[PBEsol+D3(BJ)] Na3OI in Pm-3m: E_form = -1.5 eV/atom
[WC] AlRhRuTa in P4mm: E_form = -0.7 eV/atom
[DFT (PBEsol)] BN in F-43m, uniaxially strained by -1% along [110]: mass per unit volume = 3.539 g/cm^3, avg. NN distance rNN = 1.554 Å, distance from nitrogen to the closest atom in its first coordination shell = 1.554 Å, distance from nitrogen to the furthest atom in its first coordination sphere = 1.562 Å, mean transverse strain ε_trans = 0.110 % [lab value: unstrained BN (cubic (β), F-43m): density = 3480 kg/m³]
[DFT (PBEsol)] CaPb2P2 in P-3m1 (remark: without LO-TO splitting): ω_max(Γ) = 282 1/cm
[PET-OMAD-S (machine-learned potential)] HfNbN2 in P-6m2 (remark: without LO-TO splitting): ω_max(Γ) = 621 1/cm
[GW (G0W0@PBEsol)] zincblende Si0.5Ge0.5, (001) plane strained biaxially by +1%: calculated minimum direct band gap = 2.330 eV
[r2SCAN meta-GGA] Ta3HfC4 in P4/mmm: B0 = 312 GPa
[HSE06@PBE] CdBeSSe in P3m1, (0001) plane strained biaxially by -2.4%: calculated minimum direct band gap = 1.627 eV
[rev-vdW-DF2] Ge2STe in R3m, +1.5% biaxial strain in the (0001) plane: C44 = -80.29 GPa, strain energy = 3.232 meV/atom, half-trace of the in-plane stress tensor (compression negative) = 1.423 GPa
[DFT (PBEsol)] orthorhombic RuB2: electron-phonon resistivity at 300 K = 30 μΩ cm [lab value: resistivity = 22.5 μΩ cm (orthorhombic layered, puckered boron honeycomb, 315 K, electrical transport)]
[r2SCAN meta-GGA] rock-salt YAs in Fm-3m (remark: doubtful): electron-phonon coupling strength λ = 0.088, electronic mean free path ℓ at room temperature = 32.28 nm
[PET-OMAD-S (machine-learned potential)] Al2MgO4 spinel in Fd-3m, uniaxially strained by -1% along [001]: κl,avg (300 K) = 30.48 W/(m K), phonon thermal conductivity κph in the plane normal to c at room temperature = 30.30 W/(m K), κph ∥ c at room temperature = 30.85 W/(m K), average lattice thermal conductivity of the isotopically pure crystal at room temperature = 30.85 W/(m K) [lab value: unstrained Al2MgO4 (Fd-3m): thermal conductivity = 15 W/(m K) (ceramic); unstrained Al2MgO4 (spinel, Fd-3m): thermal conductivity = 14.6 W/(m K) (300 K)]
[r2SCAN meta-GGA] Mg2Si in Fm-3m, under biaxial strain of -2.25% in the (001) plane, other dimensions fixed: frequency of the lowest Γ-point optical mode (negative values denote imaginary frequencies) = 268.1 1/cm
[GW (G0W0@PBE)] ordered AlP0.5Sb0.5 in P-4m2, uniaxially strained by +2% along [100]: calculated minimum direct band gap = 1.108 eV
[DFT (PBEsol)] SnInAu2 in P-6m2, lattice fixed to that of Au2AgSn: ⟨dNN⟩ (In site, 6-fold coordination) = 2.792 Å
[DFT (PBEsol)] zinc-blende GaAs in F-43m, -2.4% uniaxial strain along [110]: B0 = 74 GPa [lab value: unstrained GaAs (zincblende, F-43m): bulk modulus = 75.5 GPa (300 K)]
[SevenNet-l3i5 (machine-learned potential)] WTiN in R3m: E_form = -0.7 eV/atom
[r2SCAN meta-GGA] Al3CuCo in P3m1: electronic density of states near the Fermi level (within about 0.2 eV) = 0.250 states/eV per atom, GH = 93.87 GPa, E_VRH = 229.0 GPa, C11 = 256.1 GPa, C12 = 81.22 GPa, C13 = 62.55 GPa
[DFT (PBE)] hcp Zn: electronic density of states near the Fermi level (within about 0.2 eV) = 0.204 states/eV per atom, avg. Fermi velocity vF = 13.47 10⁵ m/s
[r2SCAN meta-GGA] WTaGe4 in P4/mmm, lattice fixed to that of TaWSi4: (ρλ)_c = 49.66 10⁻¹⁶ Ω m²
[DFT (PBEsol)] CsCl-type CdCa: V/N = 27 Å^3/atom
[DFT (PBE)] ordered RbBr0.5Cl0.5 in P4/mmm (remark: doubtful: it includes the strain energy of another functional's geometry): excess enthalpy over a mechanical mixture of Fm-3m RbCl and Fm-3m RbBr = 7.804 meV/atom
[DFT (PBEsol)] ordered Mg0.5Hg0.5S in P-4m2 (remark: without LO-TO splitting): ω_max(Γ) = 346 1/cm
[DFT (PBEsol)] B2AsSb in R3m, +1.5% biaxial strain in the (11-20) plane: lattice parameter along the a axis = 3.582 Å, c lattice constant = 17.67 Å, mass per unit volume = 5.597 g/cm^3, avg. NN distance rNN = 2.132 Å, distance from boron to the closest atom in its first coordination shell = 2.078 Å, distance from boron to the furthest atom in its first coordination sphere = 2.306 Å